Simulation summary

Q: What does DFT-LDA give for Ti2NbN3 (titanium niobium nitride) [Pmmm, #47]?
A: The DOS near EF (about ±0.4 eV) is 0.444 states/eV per atom.

Q: What does LAK give for InGaAlSb3 [P3m1]?
A: The effective mass of electrons is 0.05 mₑ.

Task: estimate the GGA-PBEsol result for Pb2FeNbO6 (lead iron niobium oxide) [Pmm2, #25] (spins alternating (010) planes) (remark: doubtful).
Answer: energy relative to the ferromagnetically initialized state 83.95 meV per Fe atom

When SiSe2 (Ibam) is measured, the volume is 28.25 Å³/atom (diffraction).
Task: estimate the GGA-PBEsol result for SiSe2 [C2, #5].
Answer: V/N 30.7 Å³ per atom

Q: What does CHGNet 0.3.0+D3(BJ) (machine-learned potential) give for ordered In0.75Al0.25N [R3m, #160] (+0.8% biaxial strain in the (0001) plane)?
A: The E_strain is 1.078 meV atom⁻¹ and the mean in-plane normal stress in the tension-positive convention is 1.308 GPa.

Q: What does DFT-LDA give for SrGeO3 [R32, #155] (at 10 GPa)?
A: The effective mass of electrons is 0.36 mₑ.

Q: What does r²SCAN+D3(BJ)-ATM give for a 2D form of GaSe (gallium selenide) (+3% uniaxial strain in its plane, at right angles to a shortest lattice vector)?
A: The ionization potential is 5.99 eV.

Task: estimate the MACE-MPA-0 (machine-learned potential) result for a 2D form of ZrSnS4 (zirconium tin sulfide) (-1% uniaxial strain in its plane, at right angles to a shortest lattice vector) (remark: without LO-TO splitting).
Answer: highest-frequency Γ mode without LO–TO splitting 301 cm-1

Q: What does GGA-PBEsol give for a 2D form of HfPtS2Se2 (+0.8% biaxial strain in its plane) (remark: doubtful)?
A: The ionization potential is 5.75 eV.

Experiment gives TaTe4 (P4/mcc) a = 6.51, c = 6.81 Å (powder X-ray diffraction).
Q: What does GGA-PBEsol give for TaTe4 [P4/mcc]?
A: The mass per unit volume is 7.979 g cm⁻³, the avg. NN distance rNN is 2.866 Å, the length of lattice vector a is 6.513 Å, the c lattice constant is 6.784 Å and the average distance from the Ta site to its 8 nearest neighbors is 2.866 Å.

Q: What does MACE-MPA-0 (machine-learned potential) give for ZrTi3TaN5 [I4mm] (remark: without LO-TO splitting)?
A: The highest-frequency Γ mode without LO–TO splitting is 588 cm-1.

Task: estimate the GGA-PBE result for InGaTe2 [P4/mmm].
Answer: ΔHf -0.24 eV atom⁻¹

Q: What does PBE+rVV10L give for Sc2AlAs3 (scandium aluminum arsenide) [P-6m2, #187] (remark: doubtful: it includes the strain energy of another functional's geometry)?
A: The ΔHf is -0.86 eV atom⁻¹.

Q: What does GGA-PBEsol give for the Pd-Pt-Ni compound Pd2Pt3Ni3 [Pmmm, #47]?
A: The mass per unit volume is 15.24 g cm⁻³, the avg. NN distance rNN is 2.611 Å, the length of lattice vector a is 3.792 Å, the b-axis length is 3.799 Å, the c lattice constant is 7.371 Å and the average distance from the Pd site to its 12 nearest neighbors is 2.658 Å.

Q: What does RPBE give for zinc-blende MnSe [F-43m, #216] (remark: not the ground state)?
A: The magnetic moment is 2.47 Bohr magnetons per atom.

Task: estimate the GGA-PBE result for NaLi2CuTiSe4 [P-42m] (-2% biaxial strain in the (001) plane) (remark: doubtful).
Answer: harmonic average of the effective mass of holes over crystal directions 1.506 mₑ

Q: What does MACE-MPA-0 (machine-learned potential) give for Zr2Ru2AsP [P-6]?
A: The Hill shear modulus is 89.56 GPa, the VRH Young's modulus is 236.6 GPa, the elastic stiffness constant C11 is 342.1 GPa, the elastic stiffness constant C12 is 145.0 GPa, the elastic stiffness constant C13 is 174.9 GPa and the elastic stiffness constant C33 is 306.5 GPa.

Experiment gives BiFeO3 (perovskite) a saturation moment per atom of 0.01 μB (in a saturating field, 5 K, weak ferromagnetism of canted antiferromagnet, epitaxial film, SQUID magnetometry).
Q: What does rSCAN give for R-phase BiFeO3 (+3% uniaxial strain along [0001], other dimensions held) (remark: not the ground state)?
A: The magnetic moment is 1.00 Bohr magnetons per atom.

Q: What does r²SCAN give for NaLiMg2F6 [Amm2] (+1% biaxial strain in the (100) plane)?
A: The length of lattice vector a is 7.224 Å, the b-axis length is 2.968 Å, the c lattice constant is 9.698 Å, the mass per unit volume is 3.075 g cm⁻³, the avg. NN distance rNN is 2.004 Å and the shortest Li–neighbor distance in the first coordination shell is 1.976 Å.

Task: estimate the DFT-LDA result for MnFe2NiB2 [Fmm2].
Answer: calculated band gap Eg 0.00 eV

Task: estimate the DFT-LDA result for ordered Cd0.5Hg0.5Te [R3m, #160] (-1% uniaxial strain along [1-100]).
Answer: V/N 33.7 Å³ per atom

Q: What does HSEsol give for a 2D form of BP?
A: The calculated band gap Eg is 1.34 eV.

Task: estimate the SevenNet-0 (machine-learned potential) result for WSi3C4 [P3m1] (+2.25% biaxial strain in the (0001) plane, other dimensions held).
Answer: E_strain 14.91 meV atom⁻¹ and mean in-plane normal stress in the tension-positive convention 9.081 GPa

When unstrained CuInO2 (3-layer polytype, R-3m) is measured, the highest zone-centre phonon is 678 cm⁻¹ (powder, Raman).
Q: What does r²SCAN+rVV10 give for 2H-CuInO2 [P63/mmc, #194] (-3.6% biaxial strain in the (0001) plane, other dimensions held) (remark: without LO-TO splitting)?
A: The highest-frequency Γ mode without LO–TO splitting is 794 cm-1.